DFT results

DFT-HSE06 run on alpha-Ga2O3 (R-3c), neutral O vacancy, O-rich finished: defect formation energy = 5.03 eV
optB86b-vdW run on 2H-TaSe2 (P63/mmc), (0001) surface finished: E_vac − E_F = 5.57 eV [measured: TaSe2 (P63/mmc): work function = 5.5 eV (film, 4 layers, in-situ ultraviolet photoemission)]